formula	space group	lab value	functional	result
Ag3NaCl6	Cmmm, orthorhombic	-	r²SCAN+rVV10	reflectance at a wavelength of 450 nm 12 %; reflectance at a wavelength of 550 nm 15 %; reflectance at a wavelength of 633 nm 13 %; reflectance at a wavelength of 650 nm 11 %
IrHf	P21/m, monoclinic	-	r²SCAN	real part ε1 of the complex permittivity for 633 nm light 1.4; imaginary permittivity ε″ at 633 nm 20
PbCa2TeO6	R3, rhombohedral	-	r²SCAN shifted to the HSE06 gap	E_onset (direct absorption, α = 1/μm) 3.98 eV; theoretical absorption onset energy minus bandgap 0.13 eV; E_onset (direct absorption, α = 10/μm) 4.25 eV; linear absorption coefficient (direct transitions, 589 nm) 0.00 per μm; theoretical maximum power conversion efficiency of a 0.5 μm thick solar cell from direct absorption 0.0 %
Sr2P	Cmce, orthorhombic	-	r²SCAN+rVV10	shortest Sr–P distance 3.00 Å
PuPb2TlBr8	P2/m, monoclinic	-	r²SCAN+U	net magnetization 0.42 μB per atom
C10H12N2O8S2	P-1, triclinic	volume = 10.53 Å³/atom (diffraction)	r²SCAN+rVV10	mean atomic volume 10.0 Å³/atom
NiCaSrSi	R3m, rhombohedral	-	r²SCAN+rVV10	principal EFG component Vzz at the Sr site -3.81 ×10²¹ V/m²; strontium electric field gradient (EFG) asymmetry parameter 0.00; Sr quadrupolar coupling magnitude 28.1 MHz; highest zero-field quadrupole resonance frequency of the Sr nuclei 4.68 MHz; principal EFG component Vzz at the Ca site 0.04 ×10²¹ V/m²; principal EFG component Vzz at the Ni site 3.38 ×10²¹ V/m²
RhCaAsF	P4/nmm, tetragonal	-	r²SCAN	wavelength at the reflectance minimum 410 nm; R_min at the reflectivity dip 27 %
YBiO4	I41/a	-	r²SCAN	energy separation ΔE to the next valence band 0.00 eV
Sn6V6Y	P6/mmm, hexagonal	-	r²SCAN	principal EFG component Vzz at the Y site -1.75 ×10²¹ V/m²; yttrium electric field gradient (EFG) asymmetry parameter 0.00; principal EFG component Vzz at the V site -5.89 ×10²¹ V/m²; vanadium electric field gradient (EFG) asymmetry parameter 0.96; V quadrupolar coupling magnitude 7.41 MHz; highest zero-field quadrupole resonance frequency of the V nuclei 1.43 MHz
Zn2Sr2Sb2O	P63/mmc, hexagonal	-	r²SCAN + SOC	SOC-induced valence-band spin splitting 0.00 meV; VB spin-splitting coefficient α 0.00 eV Å; conduction band spin-splitting energy 0.00 meV; linear spin-splitting coefficient of the conduction band 0.00 eV Å
Mn5VSi2	R-3m, rhombohedral	-	r²SCAN	V-3d N(EF) per eV per V atom 0.044; Mn-3d N(EF) per eV per Mn atom 0.62; Si-3p N(EF) per eV per Si atom 0.026
UAgRbTe3	Cmcm, orthorhombic	-	r²SCAN+rVV10	shortest Ag–Te distance 2.76 Å; shortest U–Te distance 3.08 Å; shortest Rb–Te distance 3.65 Å
Au2Ag	I41/amd, tetragonal	-	r²SCAN	mean net atomic charge of Ag from Bader analysis 0.26 e; mean net atomic charge of Au from Bader analysis -0.13 e
K2TeF6	P42/mnm, tetragonal	-	HSE06	theoretical minimum vertical gap between the valence and conduction bands 5.51 eV; theoretical Eg (with SOC) 5.28 eV; theoretical smallest direct gap including spin–orbit coupling (SOC) 5.28 eV
RhZr2	Pnma, orthorhombic	-	r²SCAN	electronic density of states at the Fermi level N(EF) 0.77 per eV per atom